When TiSiC2 (space group P3m1, trigonal) is calculated with PET-MAD-S 1.6 (machine-learned potential), the mean atomic volume is 11.7 A^3/atom.
We ran GGA-PBEsol on MgCd2Te3 (space group Cm, monoclinic) and found that its mean atomic volume is 33.9 A^3/atom.
When Sn2PtS4Se2 (space group C2/m, monoclinic) is calculated with PBE+D3(BJ), the mean atomic volume is 22.1 A^3/atom.
When Cu3Bi2 (space group P-3m1, trigonal) is calculated with PBE+D3(BJ), the mean atomic volume is 19.7 A^3/atom.
When ilmenite-type ZnSnO3 is calculated with SevenNet-0 (machine-learned potential), the mean atomic volume is 11.9 A^3/atom.
When ZnO (space group P42/mnm) is calculated with PBEsol+D3(BJ), the mean atomic volume is 12.1 A^3/atom. Experiment gives ZnO (P63mc) a volume of 11.90 Å³/atom (293 K, diffraction).
We ran PET-OMat-S (machine-learned potential) on ordered GaP0.5Sb0.5 (space group P3m1, trigonal) and found that its mean atomic volume is 25.4 A^3/atom.
When Ba2SO (space group P4/mmm, tetragonal) is calculated with GGA-PBEsol, the mean atomic volume is 27.0 A^3/atom.
We ran SevenNet-0 (machine-learned potential) on HfMnGe (space group P-62m, hexagonal) and found that its mean atomic volume is 16.1 A^3/atom.
We ran SevenNet-l3i5+D3(BJ) (machine-learned potential) on MgSn3O4 (space group Cm, monoclinic) (remark: doubtful: it relaxed to a cell whose proportions differ from the given one's by over 8%) and found that its mean atomic volume is 15.5 A^3/atom.
When ordered Na0.25Li0.75Cl (space group Pm-3m, cubic) is calculated with PBE+D3(BJ), the mean atomic volume is 17.6 A^3/atom.
When ZrTa2Au (space group Ama2, orthorhombic) is calculated with EAM (force field), the mean atomic volume is 20.1 A^3/atom.
When Al2AsPO8 (space group I-4, tetragonal) is calculated with MACE-MPA-0+D3(BJ) (machine-learned potential), the mean atomic volume is 15.9 A^3/atom.
When CsPbI2Br perovskite (space group P4/mmm, tetragonal) is calculated with SCAN, the mean atomic volume is 47.0 A^3/atom. In experiments on CsPbI2Br (P21/m), the volume is 48.16 Å³/atom (295 K, diffraction).
When ordered CdTe0.5Se0.5 (space group P-4m2, tetragonal) is calculated with bond-order (force field), the mean atomic volume is 30.6 A^3/atom.
When Sc2BiO4Br (space group P4/mmm, tetragonal) is calculated with GGA-PBEsol, the mean atomic volume is 18.0 A^3/atom.
When ordered AlSe0.5S0.5 (space group R3m, rhombohedral) is calculated with DFT-LDA, the mean atomic volume is 22.3 A^3/atom.
When LaYTa2O8 (space group P2, monoclinic) is calculated with MACE-MPA-0 (machine-learned potential), the mean atomic volume is 13.4 A^3/atom.
When perovskite BaSnO3 is calculated with DFT-LDA, the mean atomic volume is 13.8 A^3/atom. When it is measured, the volume is 13.87 Å³/atom (diffraction).
We ran GGA-PBE on CaZrS3 (space group R32, rhombohedral) and found that its mean atomic volume is 24.1 A^3/atom.
When CoCu (space group R-3m, rhombohedral) is calculated with GGA-PBE, the mean atomic volume is 11.5 A^3/atom.
When HgS (space group P6_3mc, hexagonal) is calculated with DFT-LDA, the mean atomic volume is 25.1 A^3/atom. In experiments on HgS (F-43m), the volume is 25.05 Å³/atom (diffraction).
When Sb2Se3 (space group Pnma, orthorhombic) is calculated with PBE+D3(BJ), the mean atomic volume is 26.3 A^3/atom. Measurements on it find a volume of 26.92 Å³/atom (diffraction).
When hcp Al (space group P6_3/mmc, hexagonal) is calculated with GGA-PBE, the mean atomic volume is 16.6 A^3/atom. Measurements on Al (Fm-3m) find a volume of 16.60 Å³/atom (diffraction).